- Ge5C3 in P-43m: DFT (PBEsol) polycrystalline P-wave velocity 6.779 km s⁻¹, polycrystalline shear wave velocity 4.126 km s⁻¹, Debye temperature derived from elastic moduli 559.1 K
- hcp Hf in P63/mmc: DFT-LDA atomic volume 20.9 Å^3/atom; vs lab value: volume = 22.38 Å³/atom (diffraction)
- tetragonal thallium indium diselenide in I4/mcm, #140: rSCAN calculated smallest direct gap 0.788 eV; vs lab value: smallest direct gap = 1.36 eV (TlSe type, single crystal, forbidden direct transition, extrapolated to zero pressure, optical absorption)
- Ta2NbC3 in I4/mmm: r2SCAN meta-GGA atomic volume 11.2 Å^3/atom
- NiAs-type scandium monotelluride: r2SCAN meta-GGA electronic density of states near the Fermi level (within about 0.2 eV) 0.700 states/eV per atom, average electron speed at the Fermi level 3.653 10⁵ m/s, Drude plasma energy ħω_p averaged over directions 3.105 eV, basal-plane Drude plasma energy ħω_p 2.595 eV, c-axis Drude plasma frequency 3.932 eV, (ρλ)_avg over directions 20.32 10⁻¹⁶ Ω m²
- A15 Nb3Ga, lattice fixed to that of Nb3Sn: r2SCAN meta-GGA avg. NN distance r_NN 2.729 Å, ⟨d_NN⟩ (Ga site, 12-fold coordination) 2.964 Å
- beryllium zinc sulfide (BeZnS2) in P63mc, #186: HSE06@PBE calculated smallest direct gap 4.503 eV
- zirconium tungsten carbide (ZrWC2) in P-6m2, #187: DFT (PBEsol) electronic density of states near the Fermi level (within about 0.2 eV) 0.176 states/eV per atom, average electron speed at the Fermi level 5.021 10⁵ m/s, Hill shear modulus 158.5 GPa, aggregate Young's modulus Y (VRH) 406.0 GPa, stiffness matrix element C11 551.7 GPa, stiffness matrix element C12 194.2 GPa